Computed values

RbCuO (I4/mmm) by PBEsol → lowest q = 0 optical phonon frequency ν_opt (minus sign if imaginary) 48.70 cm^-1, average lattice thermal conductivity at 300 K 1.715 W/mK, lattice thermal conductivity perpendicular to the c axis at 300 K 1.700 W/mK, κL along the c axis at 300 K 1.745 W/mK, directionally averaged lattice thermal conductivity at 300 K without isotope scattering 1.719 W/mK
SrRuP (P4/nmm) by PBEsol → resistivity–mean free path product in the basal plane 20.30 10⁻¹⁶ Ω m², ρλ figure of merit for c-axis transport 24.69 10⁻¹⁶ Ω m², Voigt-Reuss-Hill Poisson ratio ν_VRH 0.201, longitudinal wave speed cL in a polycrystal 4.106 km s⁻¹, transverse sound velocity vt of the polycrystalline aggregate 2.511 km s⁻¹, Debye temperature from elastic constants 288.5 K
ordered Sn0.75Ge0.25O2 (Pmmm, no. 47) by HSE06 (remark: without LO-TO splitting) → ω_max(Γ) 834 cm^-1
NaLaAuP (F-43m) by PET-OMat-S (machine-learned potential) → compression modulus 57 GPa
NbW2VC4 (Cmm2) by PET-OMat-S (machine-learned potential) → compression modulus 321 GPa
SrAu2Cd (R-3m, no. 166) by r2SCAN → ρ_calc 9.880 g/cm^3, average nearest-neighbour interatomic distance 2.931 Å, cell length a 4.769 Å, unit-cell edge length c 15.20 Å, average distance from the Cd site to its 6 nearest neighbors 2.837 Å
Ba2SrCl6 (P-62m), +3% shear strain between [1-100] and [0001] by PBEsol → E_strain 1.513 meV per atom, shear stress component 0.606 GPa
AgGeBi (P3m1, no. 156) by PBEsol → lowest q = 0 optical phonon frequency ν_opt (minus sign if imaginary) 47.73 cm^-1
CuGa3As2Te2 (P-4m2, no. 115) by HSE06 → cell length a 4.126 Å, unit-cell edge length c 11.84 Å, ρ_calc 5.585 g/cm^3, average nearest-neighbour interatomic distance 2.513 Å
Al3InSb2Bi2 (Fmm2, no. 42) by PET-OMat-S (machine-learned potential) → transverse sound velocity vt of the polycrystalline aggregate 2.023 km s⁻¹, Debye temperature from elastic constants 208.3 K
BePb4S5 (R-3m, no. 166) by HSE06 → V/N 23 Å³ per atom
Rb2NbF4 (I4/mmm) by PBEsol → ΔHf -2.3 eV per atom
Co2SiGe2 (P-3m1, no. 164) by r2SCAN → DOS within ~0.2 eV of EF 0.421 states/eV per atom
Y2ScInN4 (Pmmm, no. 47) by r2SCAN → largest In–ligand distance in the first coordination shell 2.449 Å
Hf2NbN3 (Immm) by HSE03+SOC → calculated Eg 0.0 eV
aluminum tetraoxycarbide (Cmc2_1, no. 36) by HSE06 → calculated Eg 5.2 eV
HfZrS2Te2 (P-3m1, no. 164), under biaxial strain of +1% in the (0001) plane by r2SCAN → DOS within ~0.2 eV of EF 0.267 states/eV per atom
VSeTe (C2/m, no. 12) by rev-vdW-DF2 → DOS within ~0.2 eV of EF 0.676 states/eV per atom, spin polarization near the Fermi level -9.27 %, maximum atom-resolved spin moment 0.797 μ_B
lead zirconate (R-3, no. 148) by mBEEF (remark: doubtful: it relaxed to a cell whose proportions differ from the given one's by over 8%) → V/N 18 Å³ per atom [measured: PbZrO3 (Pbam): volume = 14.25 Å³/atom (300 K, diffraction)]
SnGeSi (P-3m1, no. 164), shear strain of +5.4% between the [11-20] and [1-100] directions by PBEsol → DOS within ~0.2 eV of EF 0.081 states/eV per atom, E_strain 8.679 meV per atom, shear stress component 1.976 GPa
Ti6InGe (P-6m2) by PBEsol → resistivity ρ at 300 K 108 μΩ cm
InGa3As4 (I-42m) by CHGNet 0.3.0 (machine-learned potential) → lowest q = 0 optical phonon frequency ν_opt (minus sign if imaginary) -27.93 cm^-1
ScPb2TaO6 (Amm2, no. 38) by PET-OMAD-S (machine-learned potential) → Hill-averaged shear modulus GH 50.02 GPa, Hill Young's modulus EH 131.4 GPa, Voigt-Reuss-Hill Poisson ratio ν_VRH 0.314, longitudinal wave speed cL in a polycrystal 4.525 km s⁻¹, transverse sound velocity vt of the polycrystalline aggregate 2.358 km s⁻¹, Debye temperature from elastic constants 329.2 K
Ta2WNb3 (Amm2, no. 38) by r2SCAN → electron-phonon interaction constant lambda 0.870, mean free path of electrons at 300 K 3.723 nm
Fe2RuGa3 (P4/mmm, no. 123) by r2SCAN (remark: doubtful: it relaxed to a cell whose proportions differ from the given one's by over 8%) → V/N 13 Å³ per atom
HfTa2W3C6 (P4mm), on the lattice of HfTa2Nb3C6 by r2SCAN → DOS within ~0.4 eV of EF 0.403 states/eV per atom
ordered Au5Sn0.5Ge0.5 (P-1, no. 2) by PET-OMAD-S (machine-learned potential) → Hill-averaged shear modulus GH 8.22 GPa, Hill Young's modulus EH 24.16 GPa, highest Gamma-point phonon wavenumber of the calculated cell 137.9 cm^-1, energy relative to the composition-weighted average of Au5Ge and Au5Sn in their C2/m forms 0.747 meV per atom, Voigt-Reuss-Hill Poisson ratio ν_VRH 0.470, longitudinal wave speed cL in a polycrystal 2.899 km s⁻¹
RuAu5 (Cmmm) by LDA (remark: doubtful: it includes the strain energy of another functional's geometry) → ΔHf 0.3 eV per atom
AgRhSe2 (R-3m, no. 166) by LDA → ΔHf -0.2 eV per atom
CaCu2SiSe4 (I-42m) by PBEsol (remark: without LO-TO splitting) → ω_max(Γ) 407 cm^-1
TiSi3O8 (P-4, no. 81), with the lattice vectors of GeSi3O8 by HISS → calculated smallest valence-to-conduction band gap at the same k-point 7.517 eV
Be2Cd2SeS3 (Pm) by OFR2 → V/N 20 Å³ per atom